Calculated properties

With HSE06+D3, we obtain for C3H9ClGe in P21/m (at 4 GPa) a theoretical direct gap Eg,dir of 7.067 eV and a hole effective mass (harmonic mean over directions) of 1.359 m_e. With N12-SX, we obtain for cubic RbCs2AsF6 in Fm-3m a theoretical direct gap Eg,dir of 5.999 eV. With r2SCANh, we obtain for rhombohedral Al2Mg3S5Se in R3 a theoretical direct gap Eg,dir of 3.950 eV. Calculations on BaSrAl4Se4Te4 in C222 with evGW0@r2SCAN yield a theoretical direct gap Eg,dir of 4.005 eV and a median of the energy distribution of optical transitions of 6.787 eV. With HSE06, we obtain for monoclinic ordered K1.5Rb1.5H2Cl in C2 a theoretical direct gap Eg,dir of 4.756 eV. Calculations on rhombohedral RhCoCl6 in R-3 (12 GPa) with MN12-SX yield a theoretical direct gap Eg,dir of 2.193 eV and a largest single-site spin moment (m_max) of 0.000 μ_B. With r2SCAN0, we obtain for KPbGeO3F in P-6m2 a theoretical direct gap Eg,dir of 5.459 eV. Calculations on γ-Li3PO4 (under biaxial strain of +1% in the (010) plane) with HSE06 yield a theoretical direct gap Eg,dir of 7.795 eV. Experimentally, unstrained Li3PO4 (Pnma) has an optical gap of 8.37 eV (single crystal, 78 K, optical absorption edge at K = 100 cm-1). Calculations on lakargiite (ZrCaO3) (under biaxial strain of +1.6% in the (010) plane) with HSE06 yield a theoretical direct gap Eg,dir of 5.560 eV, a strain energy of 6.763 meV atom⁻¹ and an average in-plane stress (tensile positive) of 5.396 GPa. Calculations on BaYNaSe3 in Cmcm (on the lattice of BaYAgSe3) with r2SCAN yield a theoretical direct gap Eg,dir of 2.107 eV. Calculations on triclinic C12H12N2Te2 in P-1 with HISS yield a theoretical direct gap Eg,dir of 2.411 eV. With DD-r2SCANH, we obtain for Mg2PN3 in Cmc21 (-1.2% biaxial strain in the (100) plane) a theoretical direct gap Eg,dir of 6.867 eV. Calculations on tetragonal TiCa2GeO6 in I4/m with r2SCANh yield a theoretical direct gap Eg,dir of 4.381 eV and a median of the energy distribution of optical transitions of 9.234 eV. With GW (G₀W₀@HSE06), we obtain for tetragonal ordered PbZnSe0.5Te1.5 in P-4m2 a theoretical direct gap Eg,dir of 1.506 eV and a median of the energy distribution of optical transitions of 4.115 eV. With HSE06, we obtain for Li2YAsO4 in P2/m a theoretical direct gap Eg,dir of 3.223 eV and a median of the energy distribution of optical transitions of 7.441 eV. With HSE06, we obtain for monoclinic CdAg2GeS3Te in Cm a theoretical direct gap Eg,dir of 1.227 eV. With rev-vdW-DF2, we obtain for rhombohedral La2GeI2 in R-3m (4 GPa) a theoretical direct gap Eg,dir of 0.156 eV. Calculations on wurtzite InP in P6_3mc with HSE06 yield a theoretical direct gap Eg,dir of 1.474 eV and a hole effective mass (harmonic mean over directions) of 0.228 m_e. Experiment gives InP (P63mc) a band gap of 1.42 eV (nanostructure, 300 K, photoluminescence) and a hole mass of 0.25 m_e (nanostructure, in the basal plane, magneto-photoluminescence up to 29 T). With HSE06, we obtain for triclinic AuAg3C4N4S4 in P1 a theoretical direct gap Eg,dir of 3.495 eV. With GW (G₀W₀@r2SCAN), we obtain for monoclinic C18H10O2 in P2_1/c a theoretical direct gap Eg,dir of 4.586 eV. Calculations on monoclinic SnIn2I4 in C2/m with WC yield a theoretical direct gap Eg,dir of 1.577 eV. With TM, we obtain for tetragonal Pb4CaS5 in I4/m a theoretical direct gap Eg,dir of 1.152 eV. Calculations on Mg5Se4Te in I4/m with sX-LDA yield a theoretical direct gap Eg,dir of 1.923 eV. With r2SCAN, we obtain for rhombohedral CsBrF2 in R-3m a theoretical direct gap Eg,dir of 3.762 eV. Calculations on C7H8N4O in P21 with HSE06+D3(BJ) (remark: doubtful: it relaxed to a cell whose proportions differ from the given one's by over 8%) yield a theoretical direct gap Eg,dir of 4.916 eV and a hole effective mass (harmonic mean over directions) of 3.766 m_e. Calculations on tetragonal BeLiNaGeSe4 in I-4 with SCAN0 yield a theoretical direct gap Eg,dir of 4.319 eV. With evGW0@PBEsol, we obtain for monoclinic GaBr2 in C2/m (1.5 GPa) a theoretical direct gap Eg,dir of 4.305 eV and a median of the energy distribution of optical transitions of 8.780 eV. With BEEF-vdW, we obtain for cubic NS2 in Im-3 a theoretical direct gap Eg,dir of 0.454 eV. Calculations on orthorhombic AlGa6PSb6 in Imm2 (under biaxial strain of -1% in the (001) plane) with r2SCAN yield a theoretical direct gap Eg,dir of 0.681 eV. With DSH, we obtain for coesite (SiO2) in C2/c (+0.8% biaxial strain in the (010) plane) a theoretical direct gap Eg,dir of 10.22 eV. Experiment gives unstrained SiO2 (P42/mnm) an optical gap of 8.75 eV (single crystal, 290 K, optical absorption threshold). With rev-vdW-DF2, we obtain for rhombohedral LaFI2 in R3m a theoretical direct gap Eg,dir of 2.540 eV. With GW (G₀W₀@r2SCAN), we obtain for tetragonal ordered Cd0.4Hg0.2Zn0.4Te in I-4m2 (lattice parameters set to Mg2HgZn2Te5 values) a theoretical direct gap Eg,dir of 1.598 eV.